Computed values

Compound; Space group; Case; Functional; Result; experiment
rhombohedral In5Ga3P8; R3m; -; hybrid DFT (HSE06); E_f -0.4 eV per atom; -
monoclinic C2H3AuClN; P2_1/m; -; r2SCAN+D3(BJ); "unit cell dimension b 6.155 Å; c 9.050 Å; ρ_calc 4.132 g/cm^3; mean distance to the closest neighbouring atom 1.358 Å; lattice angle β of the conventional cell 92.78 degrees"; -
Nb3In; P4/mmm; -; HISS; calculated E_gap 0.0 eV; Nb3In (Pm-3n): band gap 0 eV (a metal, no gap)
orthorhombic VCu; Cmmm; at the lattice parameters of VIr; hybrid DFT (HSE06); calculated E_gap 0.0 eV; -
trigonal Ga5AlN6; P31m; -; hybrid DFT (HSE06); calculated lowest direct band-gap energy E_dir 3.592 eV; -
tetragonal Ba4Sc4As3P; I4mm; -; DFT (PBEsol); average volume per atom 31 Å³ per atom; -
CaLa2Se4; Fd-3m; -; DFT (r2SCAN); "frequency of the lowest Γ-point optical mode (negative values denote imaginary frequencies) 33.46 cm-1; one-third of the trace of the high-frequency dielectric tensor 4.974; orientationally averaged refractive index in the long-wavelength limit 2.230; extraordinary minus ordinary refractive index 0.000"; -
orthorhombic InSbS3; Pnma; -; DFT (PBEsol); total (electronic + ionic) dielectric constant 30; -